Computed values

Calculations on Hg2SrAs2 [R-3m, No. 166] with DFT (PBEsol) (remark: without LO-TO splitting) yield a maximum zone-center phonon frequency (no LO-TO splitting) of 168 1/cm.
Calculations on Cd6SeS3Te2 [C2, No. 5] with PET-OMAD-S+D3(BJ) (machine-learned potential) yield a lowest Γ-point phonon frequency excluding acoustic modes (imaginary reported as negative) of 29.44 1/cm.
With DFT (r2SCAN), we obtain for Ag3Zr6TiHf2 [Cmmm, No. 65] (remark: without LO-TO splitting) a maximum zone-center phonon frequency (no LO-TO splitting) of 206 1/cm.
Calculations on Sr2SiS4 [P2_1/m, No. 11] with hybrid DFT (HSE06) (remark: without LO-TO splitting) yield a maximum zone-center phonon frequency (no LO-TO splitting) of 554 1/cm.
With WC, we obtain for ZnCuTiMg [F-43m, No. 216] (at 10 GPa) a density of states within about 0.2 eV of the Fermi energy of 0.502 states/eV per atom and a ⟨v_F⟩ of 4.295 10⁵ m/s.
With DFT (PBEsol), we obtain for PbHfO4 [I4_1/a, No. 88] a direction-averaged optical dielectric constant of 6.832 and a polarization-averaged long-wavelength refractive index of 2.614.
Calculations on ordered ZrSi1.5Ge0.5C2 [I-4m2, No. 119] with MACE-MPA-0 (machine-learned potential) yield a ΔH_f of 0.10 eV atom⁻¹.
With PET-OMAD-S (machine-learned potential), we obtain for V10InGa [C2/m] (+1% biaxial strain in the (100) plane) an average volume per atom of 13.8 Å^3/atom.
With optPBE-vdW, we obtain for 4H-germanium [P6_3/mmc, No. 194] (remark: without LO-TO splitting) a maximum zone-center phonon frequency (no LO-TO splitting) of 272 1/cm. As measured, Ge (Fd-3m) has a highest zone-centre phonon of 300 cm⁻¹ (at room temperature, by Raman spectroscopy, on intrinsic Ge).
With BLYP, we obtain for YAl3O6 [R3] (+1.5% uniaxial strain along [0001]) an energy relative to the unstrained structure of 1.730 meV per atom and an axial stress under uniaxial loading (tensile positive) of 3.723 GPa.
With DFT (r2SCAN), we obtain for Mg5Zn2O7 [I4/mmm] a cell parameter a of 2.986 Å, a unit-cell parameter c of 29.52 Å, a density ρ of 4.596 g/cm^3, an average distance from each atom to its closest neighbor of 2.099 Å, a shortest Zn–neighbor distance in the first coordination shell of 2.112 Å and a largest Zn–ligand distance in the first coordination shell of 2.133 Å.
Calculations on CrGeF6 [P-1, No. 2] (with the lattice vectors of CuGeF6) with HISS yield a largest atomic spin magnetic moment of 3.398 Bohr magnetons.
Calculations on Sc4La [I4/mmm, No. 139] (ε_[001] = +1.2%, uniaxial) with M11-L yield a density of states within about 0.2 eV of the Fermi energy of 1.753 states/eV per atom.
With MACE-MPA-0 (machine-learned potential), we obtain for GaSc2P [Cmcm, No. 63] a B_0 of 84 GPa.
Calculations on Y4Te3Se4 [C2/m] with DFT (PBEsol) yield an average volume per atom of 28.7 Å^3/atom.
Calculations on TlHg2CuTe4 [Cm, No. 8] with DFT (r2SCAN) yield a lowest Γ-point phonon frequency excluding acoustic modes (imaginary reported as negative) of 18.52 1/cm.
Calculations on Ti3Mo3AgCu [R3] with HSE12 yield an average volume per atom of 15.4 Å^3/atom.
Calculations on Sr2Ag2AsPO8 [Amm2] with MACE-MPA-0 (machine-learned potential) yield a largest normal-mode wavenumber at the simulation cell's Brillouin-zone center of 947.6 1/cm and a mixing energy relative to SrAgAsO4 and SrAgPO4 in the Cmcm structure of 1.359 meV per atom.
Calculations on WVNbTa [F-43m, No. 216] with DFT (r2SCAN) yield a density of states within about 0.2 eV of the Fermi energy of 1.157 states/eV per atom, a ⟨v_F⟩ of 5.205 10⁵ m/s, a directionally averaged bare plasma frequency of 7.800 eV and an orientationally averaged ρλ figure of merit of 4.927 10⁻¹⁶ Ω m².
With DFT (LDA), we obtain for FePtAl2 [P4/mmm] a density of states within about 0.2 eV of the Fermi energy of 0.237 states/eV per atom and a ⟨v_F⟩ of 5.291 10⁵ m/s.
With DFT (PBEsol), we obtain for fluorite-type barium bromide an average volume per atom of 36.5 Å^3/atom. As measured, BaBr2 (Pnma) has a volume of 33.90 Å³/atom (diffraction).
With DFT (LDA), we obtain for MgLiTeI [R3m, No. 160] (remark: without LO-TO splitting) a maximum zone-center phonon frequency (no LO-TO splitting) of 358 1/cm.
With hybrid DFT (HSE06), we obtain for Ba4GeP [P4/mmm, No. 123] an average volume per atom of 40.4 Å^3/atom.
With hybrid DFT (HSE06), we obtain for TaLaN2O [Pmc2_1, No. 26] a calculated bandgap energy of 2.02 eV. In the lab, TaLaN2O (phase not stated) shows an optical gap of 2.0 eV (powder, diffuse reflectance onset).
With DFT (PBEsol), we obtain for ZnSn2PbS4 [Cm, No. 8] a lowest Γ-point phonon frequency excluding acoustic modes (imaginary reported as negative) of 48.69 1/cm.
With DFT (PBEsol), we obtain for AuSr2Sb [P4/mmm, No. 123] a B_0 of 42 GPa.
With r²SCAN+rVV10, we obtain for RhVSb [F-43m, No. 216] (at 2.5 GPa) an average volume per atom of 18.0 Å^3/atom.
Calculations on zinc orthovanadate [P-1, No. 2] (at 5 GPa) with Hartree-Fock (remark: without LO-TO splitting) yield a maximum zone-center phonon frequency (no LO-TO splitting) of 1046 1/cm.
Calculations on zinc silicon nitride [R-3m, No. 166] with HSE06@PBE yield a calculated smallest direct gap of 4.275 eV.
With HLE17, we obtain for MgYGaO4 [Imma] a conduction-band effective mass of 0.39 m_0.
With DFT (r2SCAN), we obtain for Sc2RuPd [P4/mmm] (on the lattice of Sc2RuNi) a ρ_0 × λ (∥ c) of 14.67 10⁻¹⁶ Ω m².
Calculations on tantalum trialuminide [P4/mmm, No. 123] with OFR2 yield a ⟨v_F⟩ of 6.241 10⁵ m/s.